1. hcp Cu [P6_3/mmc]: PBEsol average volume per atom 11.4 Å³ per atom; vs lab value: Cu (Fm-3m): volume 11.81 Å³/atom (diffraction)
2. TaVIr2 [P4/mmm], 2/2 SL: SOGGA average volume per atom 14.4 Å³ per atom
3. InGa2AsPSb [Pmn2_1], 2/2 SL: r²SCAN average volume per atom 25.5 Å³ per atom
4. RuC2 [Pmmn]: PBEsol average volume per atom 9.2 Å³ per atom
5. Hf2Zr2MnFe3 [P4mm], 2/2 SL: HISS (remark: doubtful: the cell isn't fully relaxed) average volume per atom 15.7 Å³ per atom
6. Cu2AlGaO4 [P-6m2], 2/2 SL: PBEsol average volume per atom 10.4 Å³ per atom
7. SrCaO2 [R-3m], 1/1 SL: PBEsol average volume per atom 15.2 Å³ per atom
8. Zr2Ta2FeCo [P422], 2/2 SL: r²SCAN average volume per atom 16.8 Å³ per atom
9. Rb4CuAgP2 [C2/m], 1 + 1 superlattice: PET-OMAD-S (machine-learned potential) average volume per atom 29.2 Å³ per atom
10. Hg2Cd2S2TeSe [R3m], 2/2 SL: r²SCAN average volume per atom 28.9 Å³ per atom
11. Ti3Hf [P6_3/mmc]: r²SCAN average volume per atom 18.6 Å³ per atom
12. ZrTiNb4Cd2 [Pmmm], 2/2 SL: PBEsol average volume per atom 18.3 Å³ per atom
13. TiTaRuCo3 [R3m]: PBEsol average volume per atom 12.7 Å³ per atom
14. Ba2ZrPbO6 [C2/m]: PBEsol average volume per atom 15.0 Å³ per atom
15. MoWPt2Pd2 [Pmm2], 2/2 SL: PBEsol average volume per atom 14.7 Å³ per atom
16. Cu2As2SeS [P21/c], 2 + 2 superlattice: r²SCAN average volume per atom 20.3 Å³ per atom
17. SrAgBiSe3 [P2_1/m]: HSE06 average volume per atom 27.5 Å³ per atom
18. YbPdPtPb [P4/mmm], 1/1 SL: PBEsol (remark: doubtful: two programs disagree under PBEsol) average volume per atom 19.0 Å³ per atom
19. cubic LaAlO3 [Pm-3m]: rSCAN average volume per atom 10.8 Å³ per atom; vs lab value: volume 11.08 Å³/atom (diffraction)
20. LaRhBC [P4/nmm]: vdW-DF-cx average volume per atom 14.6 Å³ per atom
21. SnGeS4 [I-4], 1/1 SL: r²SCAN average volume per atom 26.4 Å³ per atom
22. ScTiAu2 [Pmm2], 3/3 SL: SevenNet-l3i5 (machine-learned potential) average volume per atom 18.7 Å³ per atom
23. Pb2CdSe3 [Immm]: HSE06 average volume per atom 27.3 Å³ per atom
24. SnZnTe2 [P6_3mc]: optPBE-vdW average volume per atom 35.5 Å³ per atom